Task: estimate the PBEsol result for BAl₃AsSb₃ in R3m, rhombohedral.
Answer: calculated band gap 0.00 eV

Task: estimate the MACE-MPA-0 (machine-learned potential) result for BaSi in Cmcm.
Answer: volume per atom 31.6 A^3/atom
In experiments on it, the volume is 30.97 Å³/atom (diffraction).

Q: What does PBEsol give for Cu₃RbS₂ in C2/m, monoclinic?
A: The lowest q = 0 optical phonon frequency ν_opt (minus sign if imaginary) is 43.24 cm⁻¹.

Q: What does LDA give for naquite (iron monosilicide)?
A: The volume per atom is 10.5 A^3/atom.

Q: What does r²SCAN give for BiTl₂YSe₃S in Pm, monoclinic?
A: The electron effective mass m* is 0.22 mₑ.

Q: What does r²SCAN give for Ga₂AgCuBr₈ in C2, monoclinic (P = 3 GPa) (remark: without LO-TO splitting)?
A: The ω_max(Γ) is 284 cm⁻¹.

Task: estimate the r²SCAN+rVV10 result for ZnSrS₂O₈ in P-3m1, trigonal.
Answer: volume per atom 13.0 A^3/atom

Q: What does HSE06+D3(BJ) give for α-Bi₂SeO₅ (biaxial ε_∥ = +1.6%, (100) plane)?
A: The calculated band gap is 4.00 eV.